* hexagonal SnMn<sub>3</sub> (#194): revPBE+D3 lattice constant a 5.414 Å, lattice parameter c 4.338 Å; vs measured: a = 5.67, c = 4.53 Å (diffraction)
* rhombohedral TiF<sub>3</sub>: HSE06 lattice constant a 5.571 Å, lattice parameter c 13.669 Å; vs measured: a = 5.426, c = 13.634 Å (VF3 type)
* cubic perovskite NbKO<sub>3</sub>: B3LYP lattice constant a 4.014 Å; vs measured: a = 4.007 Å (perovskite, single lattice constant given, cubic cell implied)
* orthorhombic Cd<sub>4</sub>P<sub>2</sub>I<sub>3</sub> (#61): HSE06+D3 lattice constant a 12.479 Å, b-axis lattice constant 12.779 Å, lattice parameter c 12.561 Å; vs measured: a = 12.654, b = 12.89, c = 12.725 Å (diffraction, on the paper's own axes)
* tetragonal BaO<sub>2</sub> (#139): r²SCANh lattice constant a 3.803 Å, lattice parameter c 6.842 Å; vs measured: a = 3.79 Å (C11)
* monoclinic TeCl<sub>4</sub> (#15): B3LYP (remark: it relaxed far from the starting structure) lattice constant a 25.745 Å, b-axis lattice constant 15.360 Å, lattice parameter c 23.532 Å, lattice parameter β 117.19 degrees
* spinel Cr<sub>2</sub>HgSe<sub>4</sub>: HSEsol lattice constant a 10.700 Å; vs measured: a = 10.737 Å (cubic spinel, 300 K, X-ray diffraction)
* TiN: optB88-vdW lattice constant a 4.243 Å; vs measured: a = 4.25 Å (B1)
* hexagonal ReB<sub>4</sub> (#194): r²SCAN+rVV10 lattice constant a 2.924 Å, lattice parameter c 10.776 Å; vs measured: a = 2.93, c = 10.815 Å (hexagonal, puckered boron layers linked by B2 dumbbells, 300 K, synchrotron powder XRD)
* antifluorite Be<sub>2</sub>B: PBEsol lattice constant a 4.553 Å; vs measured: a = 4.661 Å (fluorite type)
* cubic Laves phase Al<sub>2</sub>La (#227): optB86b-vdW lattice constant a 8.099 Å; vs measured: a = 8.14 Å (C15)
* cubic Gd<sub>2</sub>O<sub>3</sub> (#206): PBE+D3 lattice constant a 10.780 Å; vs measured: a = 10.817 Å (bixbyite)